Calculated properties

* monoclinic W5TaN6 (C2/m): DFT-LDA mass per unit volume 16.48 g cm⁻³, ⟨dNN⟩ 2.165 Å, lattice parameter a 14.69 Å, lattice parameter b 2.834 Å, cell length c 5.731 Å, conventional-cell β 90.00 °
* monoclinic ordered Sc1.5Al0.5BN3 (Cm): rev-vdW-DF2 mass per unit volume 3.023 g cm⁻³, ⟨dNN⟩ 1.712 Å, lattice parameter a 13.87 Å, lattice parameter b 2.929 Å, cell length c 8.095 Å, conventional-cell β 116.6 °
* tetragonal Co3Pt3Fe2 (P4mm): DFT (PBEsol) mass per unit volume 14.47 g cm⁻³, ⟨dNN⟩ 2.514 Å, lattice parameter a 3.736 Å, cell length c 7.183 Å, mean bond length between the Co site and its 12 nearest neighbours 2.553 Å
* cubic titanium(IV) sulfide: DFT (PBEsol) mass per unit volume 3.347 g cm⁻³, ⟨dNN⟩ 2.407 Å, lattice parameter a 9.615 Å, mean bond length between the Ti site and its 6 nearest neighbours 2.407 Å [expt.: TiS2 (P-3m1): density 3.21 g/cm³ (polycrystal)]
* dhcp Pd (P63/mmc): DFT (PBEsol) mass per unit volume 12.14 g cm⁻³, ⟨dNN⟩ 2.735 Å, lattice parameter a 2.735 Å, cell length c 8.988 Å, mean bond length between the Pd site and its 12 nearest neighbours 2.741 Å [expt.: Pd (Fm-3m): density 12.02 g/cm³ (at STP)]
* orthorhombic InB5N6 (Amm2): PBE+D3(BJ) mass per unit volume 3.366 g cm⁻³, ⟨dNN⟩ 1.497 Å, lattice parameter a 6.591 Å, lattice parameter b 2.626 Å, cell length c 14.42 Å, mean bond length between the In site and its 3 nearest neighbours 1.895 Å
* ilmenite sodium antimonate: DFT (PBE) mass per unit volume 4.703 g cm⁻³, ⟨dNN⟩ 2.081 Å, lattice parameter a 5.385 Å, cell length c 16.26 Å, mean bond length between the Na site and its 3 nearest neighbours 2.346 Å [expt.: density 4.82 g/cm³ (brizziite, specific gravity), a = 5.301, c = 15.932 Å (X-ray diffraction)]
* rhombohedral yttrium orthoferrite (R-3c): DFT (PBEsol) mass per unit volume 6.149 g cm⁻³, ⟨dNN⟩ 1.985 Å, lattice parameter a 5.378 Å, cell length c 12.47 Å, mean bond length between the Fe site and its 6 nearest neighbours 1.925 Å [expt.: YFeO3 (perovskite, Pnma): density 5.667 g/cm³ (from unit-cell volume)]